Computed values

Compound  Symmetry  Functional  Mean atomic volume [Å³ per atom]  measured
SiSe  Cmc21  r²SCAN+rVV10  24.4  -
Zn2TeS  P-4m2  HSE06  24.2  -
MgMnPd6  I4mm  r2SCAN  15.1  -
Mg2HfN2  P-3m1  r²SCAN+rVV10  13.3  -
Ba3Lu2O6  P4_2/ncm  r2SCAN  18.0  -
Ruddlesden–Popper Sr3Ti2O7  I4/mmm  HSE06  12.8  volume 12.92 Å³/atom (diffraction)
HfZrSb  Pnma  r2SCAN  22.3  -
Y2Th  R-3m  r2SCAN  32.5  -
Ta3WTe2S6  Imm2  rev-vdW-DF2  21.0  -
Au2ThF8  P-1  r²SCAN+rVV10  14.8  -
Y4Bi3Te  R-3m  rev-vdW-DF2  30.5  -
TaAl2  Immm  r2SCAN  16.2  -
Sc3SbS2  C2/c  r2SCAN  20.2  -
BaRh6B4  P6/mmm  r2SCAN  14.4  -
HfPtGe  Pnma  PBEsol  16.5  -
Y4Cu2AuSb8  P-4m2  r²SCAN+rVV10  24.2  -
Ag2HgGeSe2S2  C2  r2SCAN  24.6  -
ZnInAlTe4  P2/m  r²SCAN+rVV10  31.3  -
TlTaTeO6  P312  r2SCAN  16.7  -
CdInAsS  Pmn2_1  r2SCAN  26.9  -
PbSiO4  P3121  r2SCAN  14.4  -
Y2ZnAl3  R-3m  r2SCAN  19.8  -
CuMgV2O7  Cc  r²SCAN+U  13.4  -
CrMnB2  Amm2  r2SCAN  8.4  -